Calculated properties

## DyPtBi (space group F4̄3m, No. 216)
r2SCAN results
cell volume per atom: 25.2 Å³ per atom

## FePtNi₂ (space group Pmmm, No. 47), -0.8% biaxial strain in the (001) plane
PBEsol results
magnetic moment: 1.07 μ_B/atom

## CuFeI₄ (space group Cm, No. 8), -1.5% biaxial strain in the (001) plane
LDA results
magnetic moment: 0.65 μ_B/atom

## TaMo (space group Cmmm, No. 65), +3.6% shear strain between [100] and [010]
PBEsol results
density of states N(E) averaged over approximately E_F ± 0.2 eV: 0.715 states/eV per atom
mean magnitude of the group velocity on the Fermi surface: 6.581 10⁵ m/s

## chalcopyrite LiInSe₂
LDA results
average electron effective mass: 0.20 mₑ

## AgCuPdIn (space group F4̄3m, No. 216)
PET-MAD-S 1.6 (machine-learned potential) results
remark: without LO-TO splitting
maximum zone-center phonon frequency (no LO-TO splitting): 171 cm-1

## TaNbO₅ (space group Pm, No. 6), -1% uniaxial strain along [001]
PBEsol results
ΔE vs. the undeformed cell: 0.596 meV atom⁻¹
σ (uniaxial, tension positive): -1.162 GPa

## Co₂PdNi₃ (space group P3m1, No. 156), -1.5% biaxial strain in the (0001) plane
PET-OMat-S (machine-learned potential) results
ΔE vs. the undeformed cell: 7.125 meV atom⁻¹
average in-plane normal stress (+ tensile, − compressive): -6.731 GPa

## BaFCl (space group F4̄3m, No. 216), on the lattice of SrFCl
PET-OMAD-S (machine-learned potential) results
lowest zone-centre optic mode frequency (negative when imaginary): 156.8 cm-1

## LaBiTi₂O₆ (space group P4/mmm, No. 123), at 4 GPa
PBE results
density of states N(E) averaged over approximately E_F ± 0.2 eV: 0.578 states/eV per atom

## LiBiBr4, sheet
PBEsol results
ionization potential (IP): 6.97 eV

## BaCaZr2O6 (space group Pmm2)
SevenNet-l3i5 (machine-learned potential) results
cell volume per atom: 15.0 Å³ per atom

## 6H-SiC (space group P6₃mc, No. 186), +1% uniaxial strain along [11-20]
AM05 results
remark: doubtful: the k-points may have missed a band edge, or a crossing of bands
average electron effective mass: 0.49 mₑ
experiment: unstrained SiC (6H, P63mc): electron mass = 0.69 m_e

## Ga₅PAs₄ (space group R3m, No. 160)
GFN1-xTB (tight binding) results
cell volume per atom: 23.7 Å³ per atom

## TiNb2CN2 (space group I4mm)
PET-OMat-S (machine-learned potential) results
cell volume per atom: 10.8 Å³ per atom

## NaNO2 (space group Imm2), +0.8% uniaxial strain along [010]
PBE results
cell volume per atom: 14.0 Å³ per atom
experiment: unstrained NaNO2 (Imm2): volume = 13.92 Å³/atom (diffraction)

## Li₂GeMoO₆ (space group R3̄, No. 148), at 8 GPa
optB88-vdW results
remark: doubtful
average electron effective mass: 1.55 mₑ

## Co3Pt2Si10 (space group I4/mmm), on the lattice of Co3Ni2Si10
LDA (VWN) results
density of states N(E) averaged over approximately E_F ± 0.4 eV: 0.211 states/eV per atom

## Sc2InAlO6 (space group R3)
PBE results
a: 5.286 Å
cell parameter along the c axis: 14.16 Å
theoretical density: 4.764 g/cm3
average nearest-neighbour interatomic distance: 1.998 Å

## AlB5Sb6 (space group Amm2)
PBE+D3(BJ) results
theoretical density: 4.884 g/cm3
average nearest-neighbour interatomic distance: 2.179 Å
a: 7.226 Å
cell length b: 3.796 Å
cell parameter along the c axis: 20.12 Å
mean first-shell distance at the Sb site: 2.174 Å

## WMoTe₄ (space group P3̄m1, No. 164), -1% uniaxial strain along [0001]
rev-vdW-DF2 results
a: 3.538 Å
cell parameter along the c axis: 27.89 Å
theoretical density: 8.679 g/cm3
average nearest-neighbour interatomic distance: 2.733 Å
shortest Te–neighbor distance in the first coordination shell: 2.730 Å
longest Te–X distance (X = first-shell neighbor): 2.736 Å

## Heusler Ni₂MnGe (space group Fm3̄m, No. 225), at 3 GPa
PET-OMat-S (machine-learned potential) results
cell volume per atom: 11.9 Å³ per atom

## RuPt (space group R3̄m, No. 166), +1% biaxial strain in the (0001) plane
PET-MAD-S 1.6 (machine-learned potential) results
lowest zone-centre optic mode frequency (negative when imaginary): 118.9 cm-1

## Ti₅Pt₅Ge₃Si₂ (space group R3m, No. 160)
PBEsol results
a: 4.161 Å
cell parameter along the c axis: 51.01 Å
theoretical density: 9.695 g/cm3
average nearest-neighbour interatomic distance: 2.530 Å
shortest Ti–neighbor distance in the first coordination shell: 2.504 Å
longest Ti–X distance (X = first-shell neighbor): 2.593 Å

## CuGaSeTe (space group I4mm, No. 107)
PBEsol+D3(BJ) results
remark: doubtful: it includes the strain energy of another functional's geometry
E_form: -0.12 eV per atom

## V₂SSe₂ (space group P3̄m1, No. 164), at 3 GPa
PBE+D3(BJ) results
a: 3.198 Å
cell parameter along the c axis: 9.931 Å
theoretical density: 5.511 g/cm3
average nearest-neighbour interatomic distance: 2.231 Å
shortest S–neighbor distance in the first coordination shell: 2.123 Å
longest S–X distance (X = first-shell neighbor): 2.123 Å

## LaTaO4 (space group P-4m2)
PBE results
lowest zone-centre optic mode frequency (negative when imaginary): -213.3 cm-1
average high-frequency dielectric constant: 6.085
experiment: LaTaO4 (monoclinic P21/c): electronic permittivity = 4.63 (ceramic, 300 K, infrared reflectivity fit)

## calcite-type CrBO₃
LDA results
remark: doubtful: it includes the strain energy of another functional's geometry
E_form: -2.53 eV per atom

## Au4Li (space group R-3m)
PET-MAD-S 1.6 (machine-learned potential) results
C44: 15.09 GPa
Poisson's ratio (Voigt–Reuss–Hill average): 0.395
longitudinal acoustic velocity (polycrystalline average): 2.920 km/s
transverse wave speed c_T in a polycrystalline solid: 1.217 km/s
Debye temperature derived from elastic moduli: 159.9 K

## SiGe (space group Cm, No. 8)
GW (G0W0@PBE) results
remark: doubtful: the step to a band edge, which was taken from another method's bands, may not hold here
theoretical smallest direct gap: 0.870 eV

## SnSi4C (space group P3m1), +1.6% biaxial strain in the (0001) plane, other dimensions held
MACE-MPA-0 (machine-learned potential) results
remark: doubtful: it relaxed to a cell whose proportions differ from the given one's by over 8%
ΔE vs. the undeformed cell: 3.211 meV atom⁻¹
average in-plane normal stress (+ tensile, − compressive): 1.704 GPa

## Nb₄RuAlC₂ (space group P3̄m1, No. 164), +6.75% shear strain between [0001] and [11-20]
PET-OMAD-S (machine-learned potential) results
ΔE vs. the undeformed cell: 13.67 meV atom⁻¹
tangential stress: 4.476 GPa